Q: What does PBEsol give for trigonal Cs2Sb2Al2O7 (P-3m1)?
A: The atomic volume is 19 Å^3/atom.

Q: What does r2SCAN give for tetragonal Ta2NbC3 (I4/mmm)?
A: The atomic volume is 11 Å^3/atom.

When unstrained CaFCl (P4/nmm) is measured, the volume is 17.23 Å³/atom (diffraction).
Q: What does optB88-vdW give for rorisite (CaFCl) (P4/nmm) (-1.5% biaxial strain in the (001) plane)?
A: The atomic volume is 17 Å^3/atom.

Task: estimate the PBEsol result for matlockite-type SrFBr (P4/nmm).
Answer: atomic volume 21 Å^3/atom